Computed values

At the DFT (r2SCAN) level, diamond (carbon) shows an average volume per atom of 5.6 Å³ per atom. Experimentally, it has a volume of 5.67 Å³/atom (diffraction). According to DFT (PBEsol), NaSbSe$_{2}$ (space group R-3m) has an average volume per atom of 25.4 Å³ per atom. At the rigid-ion Morse (force field) level, MgZnO$_{2}$ (space group R-3m) (ε_[1-100] = +0.8%, uniaxial) shows an average volume per atom of 9.3 Å³ per atom. At the rSCAN level, α-GeTe (space group R3m) (-2% biaxial strain in the (0001) plane) shows an average volume per atom of 27.8 Å³ per atom. When unstrained GeTe (Fm-3m) is measured, the volume is 27.27 Å³/atom (diffraction).